| crystal | symmetry | case | method | remark | result | observed |
|---|---|---|---|---|---|---|
| CaO | - | under uniaxial strain of +0.8% in the [110] direction | HSE06+BSE | - | binding energy of the lowest direct exciton 0.474 eV; energy of the lowest bright exciton 5.174 eV; refractive index at 589 nm with excitons 2.018 | unstrained CaO (Fm-3m): refractive index = 1.837 (at 600 nm) |
| MgB₂SeS₃ | Cm, no. 8 | - | r2SCAN | - | static permittivity 9.8 | - |
| Fe2Ga2S5 | P-3m1 | -1.2% uniaxial strain along [11-20] | r2SCAN | not the ground state | net moment 0.89 μB per atom | - |
| YVS₄ | I4₁/a, no. 88 | - | r2SCAN | without LO-TO splitting | top optical phonon 465 cm⁻¹ | - |
| B1 PbSe | - | under uniaxial strain of -3.6% in the [111] direction | PET-OMAD-S (machine-learned potential) | - | lowest optical phonon at the zone centre (negative if imaginary) 47.88 cm⁻¹ | - |
| ordered Hf₁.₅Ti₀.₅Ge | Fmm2, no. 42 | - | PET-OMat-S (machine-learned potential) | - | shear modulus (Hill average) 88.06 GPa; Young's modulus (Hill average) 215.7 GPa; highest zone-centre vibration of the computed cell 264.9 cm⁻¹; energy of mixing from Hf2Ge and Ti2Ge in the I4/mcm structure 20.83 meV/atom; Poisson's ratio (Hill average) 0.225; longitudinal speed of sound in a polycrystal 4.802 km/s | - |
| laitakarite (Bi₄Se₃) | - | under uniaxial strain of -4.5% in the [1-100] direction | MACE-MPA-0+D3(BJ) (machine-learned potential) | - | volume 29.8 Å³ per atom | unstrained Bi4Se3 (R-3m): volume = 30.08 Å³/atom (diffraction) |
| Zn3Se2Te | P3m1 | - | r2SCAN | - | energy of formation -0.72 eV per atom | - |
| CoCuAl₂ | Cmme, no. 67 | - | PBEsol+DMFT | - | calculated band gap 0.00 eV | - |
| InAl₄As₄Bi | R3m, no. 160 | - | PET-MAD-S 1.6+D3(BJ) (machine-learned potential) | - | bulk modulus 61 GPa | - |
| monoclinic Y₂O₃ | C2/m, no. 12 | strained +2.25% in shear between [100] and [010] | DD-RSH-CAM | - | calculated band gap 7.03 eV | unstrained Y2O3 (cubic, Ia-3): band gap = 5.6 eV |
| In₂Al₂PAs₃ | Cm, no. 8 | - | PBEsol | - | energy of formation -0.32 eV per atom | - |
| Al3BN2As2 | P3m1 | on the lattice of Al3BN2P2 | HSE06 | without LO-TO splitting | top optical phonon 950 cm⁻¹ | - |
| In₅GaAl₂O₁₂ | P1, no. 1 | ε_biax = +3% in the (100) plane, all other strains zero | PBEsol | without LO-TO splitting | top optical phonon 645 cm⁻¹ | - |
| BeCdGe2P4 | I-4 | - | LDA | doubtful | mean electron mass 0.40 electron masses | - |
| KH₂N | P2₁/m, no. 11 | - | AFQMC | - | cohesive energy 3.014 eV/atom | - |
| PtGe₂ | Pnnm, no. 58 | - | r2SCAN | - | resistivity at 300 K 27.5 μΩ cm | resistivity = 28.2 μΩ cm |
| R-Nb₂O₅ | - | [010] axis strained by +2%, remaining dimensions unchanged | GW (G0W0@r2SCAN) | - | calculated smallest direct gap 4.412 eV | unstrained Nb2O5 (orthorhombic T-phase, Pbam): band gap = 3.42 eV (powder, UV-vis spectroscopy) |
| Mg₂LaTaO₆ | C2/m, no. 12 | - | PBEsol | - | elastic Debye temperature 383.8 K | - |
| InGaSb2Se2Te4 | Pm | - | SCAN | - | density of states within about 0.2 eV of the Fermi level 0.152 states/eV per atom | - |
| LuInV₂O₈ | I-4m2, no. 119 | - | HISS | - | volume 12.3 Å³ per atom | - |
| InNbO₄ | Cmcm, no. 63 | - | SCAN | - | calculated band gap 3.82 eV | - |
| Ca₂Co₂CSi | C2/m, no. 12 | - | r2SCAN | - | volume 16.9 Å³ per atom | - |
| rhombohedral graphite (C) | R-3m | -3.6% biaxial strain in the (0001) plane | r2SCAN+rVV10 | - | lattice constant a 2.369 Å; lattice constant c 9.904 Å; density 2.486 g/cm³; mean distance to the nearest neighbour 1.368 Å; shortest distance from C to its first shell of neighbours 1.368 Å; longest distance from C to its first shell of neighbours 1.368 Å | unstrained C (3R graphite, R-3m): a = 2.456 Å (X-ray powder diffraction); unstrained C (hexagonal, P63/mmc): density = 2.25 g/cm³ (293 K) |